AlNO4 (P21, no. 4) by HSE06@PBE → calculated band gap 7.6 eV
Li2GeS3 (Cc, no. 9), [001]–[010] shear strain: +2.25% by PBE+D3(BJ) → calculated band gap 2.4 eV
hollandite Ru4KO8, ε_[001] = -0.5%, uniaxial by DFT (PBE) → calculated band gap 0.0 eV
SnSi2Ge3 (Imm2, no. 44), ε_[010] = -2%, uniaxial by hybrid DFT (HSE06) → calculated band gap 0.8 eV
TiO2 (P3221, no. 154), biaxially strained by +1.5% in the (0001) plane, cell otherwise fixed by DFT (PBEsol) → calculated band gap 3.3 eV; vs experiment: TiO2 (TiO2(B)): band gap 3.0 eV (n-type)
Ti2CaSrO6 (P4/mmm, no. 123), at the lattice parameters of SrCaHf2O6 by rSCAN → calculated band gap 1.9 eV
SnPbSr2O6 (I4/m, no. 87) by DFT (PBEsol) → calculated band gap 0.7 eV
TiSiO4 (Cmmm) by PBEsol0 → calculated band gap 3.4 eV
rhombohedral GeSe by GW (G₀W₀@PBE) → calculated band gap 0.6 eV; vs experiment: GeSe (Pnma): band gap 1.08 eV (indirect)
MoWSe4 (P-6m2, no. 187), biaxially strained by +2.4% in the (0001) plane, cell otherwise fixed by vdW-DF-cx → calculated band gap 0.7 eV; vs experiment: Mo0.5W0.5Se2 (monolayer, P63/mmc): optical gap 1.57 eV (monolayer, 300 K, photoluminescence)
V4GaS8 (F-43m), -1.2% uniaxial strain along [001] by DFT (PBE) → calculated band gap 0.0 eV; vs experiment: unstrained V4GaS8 (cubic lacunar spinel, F-43m): band gap 0.26 eV (single crystal, 300 K, infrared reflectivity)
BiPb2ScO6 (P4/mmm, no. 123) by PBE0 → calculated band gap 1.7 eV
As2Sb2SeTe5 (Pm), -1% biaxial strain in the (001) plane by GW (G₀W₀@PBE) (remark: doubtful: the k-points may have missed a band edge, or a crossing of bands) → calculated band gap 0.3 eV
In2Ga2SSe3 (P3m1), +2% biaxial strain in the (0001) plane, other dimensions held by PBEsol+D3(BJ) → calculated band gap 0.2 eV
Al4Zn3Mg3N8 (C2, no. 5), ε_[010] = -3%, uniaxial by DFT (PBEsol) → calculated band gap 1.9 eV
WMoS4 (P-6m2, no. 187), biaxially strained by -1% in the (0001) plane by hybrid DFT (HSE06) → calculated band gap 1.4 eV; vs experiment: unstrained WMoS4 (alloy, P63/mmc): band gap 1.4 eV (photoluminescence at ambient conditions)
SiGe (P3m1, no. 156), biaxially strained by -0.8% in the (0001) plane by GW (G₀W₀@PBE) → calculated band gap 0.7 eV; vs experiment: Si0.5Ge0.5 (alloy, amorphous): optical gap 1.43 eV (film, hydrogenated a-Si,Ge:H, about 50 at.% Ge, magnetron sputtered, Tauc plot)
TaWRu3Co3 (P4mm), -0.75% biaxial strain in the (001) plane by PBEsol+SOC → calculated band gap 0.0 eV
AlGaO3 (R-3, no. 148), at 4.5 GPa by HSE06@PBE → calculated band gap 6.1 eV; vs experiment: AlGaO3 (alloy, R-3c): band gap 6.45 eV (film, XPS energy-loss onset)
SnZnO2 (Pm), at 12 GPa by PBE+D3(BJ) → calculated band gap 0.0 eV
Cd4SSeTe2 (P4/mmm, no. 123) by DFT (PBE) → calculated band gap 0.0 eV
Al2InAs3 (I-4m2, no. 119) by PBE0@PBE → calculated band gap 2.4 eV
wurtzite CdSe (P63mc) by hybrid DFT (HSE06) → calculated band gap 1.2 eV; vs experiment: band gap 1.8 eV (295 K)
orthorhombic InS (Pnnm, no. 58) by SCAN → calculated band gap 1.2 eV; vs experiment: band gap 1.9 eV (orthorhombic)
SrLi4Se2I2 (P4/mmm, no. 123), [001]–[100] shear strain: +1.5% by DFT (PBEsol) → calculated band gap 2.0 eV
ilmenite NaSbO3 (R-3) by DFT (PBEsol) → calculated band gap 2.8 eV; vs experiment: band gap 3.6 eV (ilmenite)
Sr2TiSnO6 (P4/mmm), at 8 GPa by DFT (PBE) → calculated band gap 3.1 eV
beta-AlCo by SCAN → calculated band gap 0.0 eV; vs experiment: band gap 0 eV (metallic, no gap)
WTaSe4 (P-3m1, no. 164), ε_[1-100] = +1.6%, uniaxial by DFT (PBE) → calculated band gap 0.0 eV
OsSi (P63/mmc, no. 194), starting from the wurtzite structure by DFT (PBE) → calculated band gap 0.0 eV; vs experiment: OsSi (P213): band gap 0.34 eV (direct)
La2BiAl3O9 (P-3m1) by PBE0 → calculated band gap 5.1 eV
Mn2SbPb (P-6m2, no. 187) by DFT (PBE) → calculated band gap 0.0 eV